Task: estimate the r²SCAN result for Y2AsP (R-3m).
Answer: cell volume per atom 23.8 Å³/atom

Q: What does r²SCAN give for SnAg3Pd6 (C2/m) (NM calculation)?
A: The cell volume per atom is 16.0 Å³/atom.

Task: estimate the HSE06 result for InCu2BS4 (I-4).
Answer: cell volume per atom 17.7 Å³/atom

Q: What does optB86b-vdW give for Tl2O (R-3m)?
A: The cell volume per atom is 23.2 Å³/atom.
Measurements on Tl2O (R-3m) find a volume of 22.51 Å³/atom (diffraction).